Formula, Space group, Case, Functional, Remark, Result, measured
silicon diselenide, P6₃/mmc, -, PBEsol+D3(BJ), -, volume 18.9 A^3/atom, SiSe2 (Ibam): volume 28.25 Å³/atom (diffraction)
Ba₂CdSe₂F₂, P4̄m2, -, HSE12, -, theoretical lowest direct bandgap 3.217 eV, -
Ti₂Ag₃, P4/nmm, -, GGA-PBEsol, -, volume 16.4 A^3/atom, -
TaRuFeIn, F4̄3m, -, AM05, -, density of states within about 0.2 eV of the Fermi energy 0.227 states/eV per atom; mean Fermi speed 2.284 10⁵ m/s; modulus of rigidity (Hill average) 111.0 GPa; Hill Young's modulus EH 287.3 GPa; C11 366.0 GPa; C12 166.4 GPa, -
Fe3Co6Ni2Pd4, Cm, Cm order with 67% unlike pairs, HSEsol, -, theoretical bandgap 0.00 eV, -
CaO, Pm-3m, at 6 GPa, HSE, -, theoretical lowest direct bandgap 4.831 eV; direction-averaged hole mass mh (harmonic mean) 0.700 m0, "CaO (phase not stated) at ambient pressure: smallest direct gap 6.93 eV (85 K, from exciton states)"
PtCo4Ni3, Pmm2, -2% biaxial strain in the (010) plane, HISS, -, theoretical bandgap 0.00 eV, -
RbK₂Cu₃P₂, R3̄m, "+2.25% uniaxial strain along [11-20], other dimensions held", PBE0, -, theoretical bandgap 2.79 eV, -
ordered Cd₀.₅Hg₀.₅S₀.₂₅Se₀.₇₅, R3m, -, PET-MAD-S 1.6 (machine-learned potential), -, formation enthalpy -0.52 eV/atom, -
SrYF₅, P4/mmm, -, SevenNet-0+D3(BJ) (machine-learned potential), -, modulus of rigidity (Hill average) 46.29 GPa; Hill Young's modulus EH 118.5 GPa; C11 184.6 GPa; C12 55.90 GPa; C13 61.50 GPa; C33 105.6 GPa, -
Co₃Ni, P6̄m2, -, RPA@PBEsol, doubtful: it includes the strain energy of another functional's geometry, formation enthalpy 0.00 eV/atom, -
NiPtCu6, P4/mmm, -, r²SCAN, -, formation enthalpy -0.06 eV/atom, -
RhNi6Ag, P4/mmm, on the lattice of RhNi6Cu, GGA-PBEsol, -, avg. NN distance rNN 2.469 Å; mean Ag-site bond distance (CN = 12) 2.513 Å, -
Au₃Cu, P2₁/m, -, DFT-LDA, doubtful: it includes the strain energy of another functional's geometry, energy difference ΔE with respect to the Pmmn phase -5.02 meV atom⁻¹, -
ordered KAlSe₁.₅S₀.₅, Pm, on the lattice of Rb2Al2Se3S, mBEEF, -, median optical transition energy 7.131 eV, -
FePd₂Rh, I4̄m2, -, SevenNet-l3i5 (machine-learned potential), -, formation enthalpy 0.08 eV/atom, -
RbIrS₂, P6₃/mmc, -, r²SCAN, -, CBM effective mass 0.41 m0, -
CuAuSn, I4/mmm, -, DFT-LDA, -, density of states within about 0.2 eV of the Fermi energy 0.302 states/eV per atom, -
CoMn, P3m1, -2.4% biaxial strain in the (10-10) plane, r2SCAN-L, -, magnetization M 0.73 μB/atom, -
Rb₂AsGeH, P2₁/m, -, GGA-PBEsol, -, formation enthalpy -0.29 eV/atom, -
ordered TiSe₀.₇₅S₀.₂₅, C2, on the lattice of Zr4Se3S, r²SCAN, -, B0 54 GPa, -
TiPo, P6₃/mmc, -, GGA-PBEsol, without LO-TO splitting, highest-frequency Γ mode without LO–TO splitting 233 cm^-1, -
Cr3Si-type triniobium aluminide, -, -, r2SCAN+D3(BJ)-ATM, -, formation enthalpy -0.22 eV/atom, "formation enthalpy -77 kJ/mol (powder, 298 K, Knudsen effusion vapour pressure)"
C₆H₈B₂O₄, P1̄, -, r2SCAN+D3(BJ), -, volume 8.7 A^3/atom, "volume 9.30 Å³/atom (293 K, diffraction)"
Sr₃Al₃Ge₂TaO₁₄, P321, -, GGA-PBEsol, doubtful, direction-averaged hole mass mh (harmonic mean) 2.942 m0, -
Li₂ZnTi₃O₈, P2₁3, -, r²SCAN, -, theoretical bandgap 3.67 eV, -
MnPd₃Ni₄, I4/mmm, -, GGA-PBEsol, -, B0 198 GPa, -
ZrSi3, Pm-3m, -, r²SCAN, -, B0 116 GPa, -
Yb₆O₆SeS₂, P3̄1m, -, r²SCAN, -, C33 235.3 GPa; C44 89.43 GPa; Poisson's ratio from the Hill-averaged bulk and shear moduli 0.264; longitudinal sound speed in the polycrystalline material 5.151 km s⁻¹; transverse wave speed cT in a polycrystalline solid 2.917 km s⁻¹; Debye characteristic temperature from elastic data 386.4 K, -
HfRh₄In₂Si, P4/mmm, -1% biaxial strain in the (001) plane, HSEsol, -, density of states within about 0.2 eV of the Fermi energy 0.315 states/eV per atom; E_strained − E_unstrained 2.826 meV atom⁻¹; average in-plane stress (tensile positive) -3.157 GPa, -
Pt₇Pb, Fm3̄m, on the lattice of Pt7Ge, PET-OMAD-S (machine-learned potential), -, modulus of rigidity (Hill average) 68.69 GPa; Hill Young's modulus EH 192.5 GPa; C11 376.0 GPa; C12 300.5 GPa; C44 102.5 GPa; Poisson's ratio from the Hill-averaged bulk and shear moduli 0.402, -
PbZrN₂, R3̄m, -, vdW-DF3-opt2, without LO-TO splitting, highest-frequency Γ mode without LO–TO splitting 541 cm^-1, -